Computed values

Task: estimate the PET-OMat-S (machine-learned potential) result for In2GaP3 (space group I-4m2) (at 2 GPa).
Answer: volume 23.8 Å³/atom

Q: What does N12 give for PdPtAgGa (space group I4/mmm)?
A: The formation energy is -0.50 eV/atom.

Q: What does Stillinger-Weber (force field) give for Cd3Hg2Se5 (space group R3m)?
A: The volume is 27.9 Å³/atom.

Task: estimate the MACE-MPA-0 (machine-learned potential) result for BaSbO3 (space group C2/m).
Answer: volume 16.0 Å³/atom

Measurements on Fe3Pt (Pm-3m) find an ordered moment of 2.7 μB (ordered fcc, for Fe).
Task: estimate the PBEsol result for L12-ordered Fe3Pt.
Answer: density of states within about 0.4 eV of the Fermi level 1.250 states/eV per atom, spin polarisation near the Fermi level -25.74 % and largest spin moment on one atom 2.634 μB

Task: estimate the HSE06 result for Na2Mg2SbAs (space group P4mm) (1 + 1 superlattice).
Answer: bulk modulus 33 GPa

Q: What does r2SCAN give for SrN3Cl (space group P21/m)?
A: The theoretical band gap is 4.71 eV.

Q: What does HSE03 give for ZrTiNi (space group P4/nmm) (keeping the ZrTiPd lattice)?
A: The density of states within about 0.2 eV of the Fermi level is 0.829 states/eV per atom.

Task: estimate the PET-OMat-S (machine-learned potential) result for MgHgSn2As3P (space group P1) (+2.25% isotropic strain within the (001) plane).
Answer: volume 28.9 Å³/atom

Q: What does HSE06+D3(BJ) give for HfSn3SSe7 (space group P3m1) (+2.4% isotropic strain within the (0001) plane)?
A: The theoretical smallest direct gap is 1.493 eV, the energy relative to the unstrained cell is 11.96 meV/atom and the mean in-plane stress, positive in tension is 3.193 GPa.

Q: What does HSE06 give for Mg3Zn4Se7 (space group R3)?
A: The theoretical band gap is 2.86 eV.

Task: estimate the TASK result for CdSiN2 (space group R-3m) (keeping the CdCN2 lattice).
Answer: density of states within about 0.2 eV of the Fermi level 0.117 states/eV per atom

Q: What does WC give for PbGe3Si (space group Imm2)?
A: The theoretical band gap is 0.00 eV.

Q: What does HISS give for Sn2PtS3Se3 (space group P3m1) (+2.4% strain along [0001], no Poisson relaxation)?
A: The theoretical band gap is 1.20 eV.

Q: What does PBEsol give for Ga3GeCN3 (space group Pm) (external pressure of 3 GPa)?
A: The theoretical band gap is 2.11 eV.

Task: estimate the PET-MAD-S 1.6 (machine-learned potential) result for SrCuPb (space group I41md) (remark: without LO-TO splitting).
Answer: highest zone-center phonon 166 cm-1

Task: estimate the r2SCAN result for BaHfP2O8 (space group P-3m1) (remark: doubtful).
Answer: hole mass (harmonic mean over directions) 2.059 m_e

Task: estimate the MS-PBEl result for Pd6AgAu3Sb2 (space group Cm) (remark: doubtful: it relaxed to a cell whose proportions differ from the given one's by over 8%).
Answer: volume 16.6 Å³/atom

Task: estimate the GAM result for Cu2In2Sn (space group P-3m1) (remark: doubtful: it relaxed to a cell whose proportions differ from the given one's by over 8%).
Answer: volume 21.6 Å³/atom

Q: What does SevenNet-0 (machine-learned potential) give for Ta2Ti4C3 (space group P3m1)?
A: The formation energy is -0.72 eV/atom.

Task: estimate the SCAN+rVV10 result for lithium metazirconate (Li2ZrO3) (space group Cmmm).
Answer: volume 10.6 Å³/atom

Measurements on V3Pt (Pm-3n) find a band gap of 0 eV (a metal, no gap).
Q: What does r2SCAN+SOC give for Cr3Si-type V3Pt?
A: The theoretical band gap is 0.00 eV.

Q: What does PET-OMAD-S (machine-learned potential) give for ZrNiSi4 (space group R-3m)?
A: The bulk modulus is 132 GPa.

Q: What does PBEsol give for Nb2Ni (space group I4/mcm) (+1.6% isotropic strain within the (100) plane) (remark: without LO-TO splitting)?
A: The highest zone-center phonon is 293 cm-1.

Q: What does LDA give for Al5As2Sb3 (space group I-4m2) (remark: doubtful: it includes the strain energy of another functional's geometry)?
A: The formation energy is -0.24 eV/atom.

Q: What does SevenNet-l3i5 (machine-learned potential) give for HfZrSn2As2 (space group P4mm)?
A: The bulk modulus is 111 GPa.

Task: estimate the PET-OMat-S+D3(BJ) (machine-learned potential) result for chalcopyrite lithium selenogallate.
Answer: lowest optical phonon at the zone centre (negative if imaginary) 70.01 cm⁻¹

Q: What does SCAN give for titanium mononitride (TiN) (space group R3m)?
A: The density of states within about 0.2 eV of the Fermi level is 0.172 states/eV per atom, the mean Fermi velocity is 2.751 10⁵ m/s and the energy relative to the rocksalt structure is 96.94 meV/atom.

Q: What does BEEF-vdW give for SrBe2P2 (space group P-3m1)?
A: The volume is 17.5 Å³/atom.

Q: What does optPBE-vdW give for AgBi3S6 (space group P-1) (+1.6% [010] uniaxial strain) (remark: without LO-TO splitting)?
A: The highest zone-center phonon is 300 cm-1.

Q: What does PET-OMat-S (machine-learned potential) give for Ti5WSb2 (space group P-4m2)?
A: The volume is 17.4 Å³/atom.

Task: estimate the BEEF-vdW result for K2LiScBr6 (space group I4/m) (remark: doubtful).
Answer: electron effective mass 3.41 m_e